{"compound": "ZnMg3O4", "space_group": "P3m1", "method": "GW (G0W0@PBEsol)", "calculated Eg [eV]": 3.92}
{"compound": "InGaN2", "space_group": "Pmc21", "system": "+0.75% uniaxial strain along [010]", "method": "PBE+D4", "calculated Eg [eV]": 0.50, "measured": "In0.5Ga0.5N (alloy, wurtzite, P63mc): band gap 1.75 eV (film, 295 K, optical absorption)"}
{"compound": "RuNb", "space_group": "P4/mmm", "method": "vdW-DF-C09", "calculated Eg [eV]": 0.00}
{"compound": "SbPbBiO6", "space_group": "P312", "method": "optB86b-vdW", "calculated Eg [eV]": 0.88}
{"compound": "Al4PAs2Sb", "space_group": "P3m1", "method": "HSE06 hybrid DFT", "calculated Eg [eV]": 1.13}
{"compound": "AlGaIn2O6", "space_group": "P-6m2", "system": "+1.6% axial strain along [0001] at fixed cross-section", "method": "HSE06@PBE", "calculated Eg [eV]": 3.02}
{"compound": "Ge3SSeTe", "space_group": "P3m1", "system": "(11-20) biaxial strain, ε = -2.25%", "method": "GLLB-SC", "remark": "doubtful: the k-points may have missed a band edge, or a crossing of bands", "calculated Eg [eV]": 0.54}
{"compound": "boron nitride (BN)", "space_group": "P6_3/mmc", "method": "HSE06 hybrid DFT", "calculated Eg [eV]": 2.64, "measured": "BN (hexagonal, P63/mmc): band gap 6.4 eV (approximate)"}
{"compound": "MoW2S6", "space_group": "P3m1", "method": "rVV10", "calculated Eg [eV]": 0.78}
{"compound": "CaGeSi", "space_group": "R3m", "method": "PBE+D3", "calculated Eg [eV]": 0.00}
{"compound": "BiSn2Sb3Te8", "space_group": "Cm", "system": "(100) biaxial strain, ε = -0.75%", "method": "rev-vdW-DF2", "calculated Eg [eV]": 0.16}
{"compound": "monoclinic barium bismuthate", "space_group": "C2/m", "system": "(010) biaxial strain, ε = -2.4%", "method": "GGA-PBEsol", "calculated Eg [eV]": 0.00}
{"compound": "2H-TaS2", "space_group": "P63/mmc", "method": "rev-vdW-DF2", "calculated Eg [eV]": 0.00}
{"compound": "Co2In", "space_group": "P63/mmc", "system": "at 16 GPa", "method": "PW91", "calculated Eg [eV]": 0.00}
{"compound": "Al2Cu3AgTi2", "space_group": "Pm", "system": "-4.5% biaxial strain in (010), no Poisson relaxation", "method": "GGA-PBE", "calculated Eg [eV]": 0.00}
{"compound": "Re2SeTe3", "space_group": "P3m1", "method": "r2SCAN meta-GGA", "calculated Eg [eV]": 0.00}
{"compound": "Al2AsSb", "space_group": "R3m", "system": "+2.25% [1-100]/[0001] shear strain", "method": "HSE06@PBE", "calculated Eg [eV]": 0.95}
{"compound": "CoMnAs4", "space_group": "P2/m", "system": "(001) biaxial strain, ε = +2%", "method": "GGA-PBEsol", "calculated Eg [eV]": 0.00}
{"compound": "ZrCrCN", "space_group": "Cm", "method": "GGA-PBE", "calculated Eg [eV]": 0.00}
{"compound": "HfSiC2", "space_group": "P6_3mc", "system": "+1.6% biaxial strain in (0001), no Poisson relaxation", "method": "GGA-PBEsol", "calculated Eg [eV]": 1.06}
{"compound": "RbKGe2O3", "space_group": "R-3m", "method": "HSE06@PBE", "calculated Eg [eV]": 1.96}
{"compound": "orthorhombic tridymite (SiO2)", "space_group": "C2221", "system": "-2.4% biaxial strain in the (001) plane", "method": "GGA-PBEsol", "calculated Eg [eV]": 5.56, "measured": "unstrained SiO2 (α-quartz, P3121): band gap 8.9 eV"}
{"compound": "Ga3PSb2", "space_group": "P3m1", "system": "under 1.5 GPa", "method": "PBEsol0", "remark": "doubtful: the step to a band edge, which was taken from another method's bands, may not hold here", "calculated Eg [eV]": 0.27}
{"compound": "WSSe", "space_group": "P-6m2", "system": "P-6m2 ordering, 5% unlike pairs", "method": "GGA-PBEsol", "calculated Eg [eV]": 0.51, "measured": "WSSe (P3m1): optical gap 1.89 eV (film, 1 layer, 4 K, reflectance contrast and photoluminescence)"}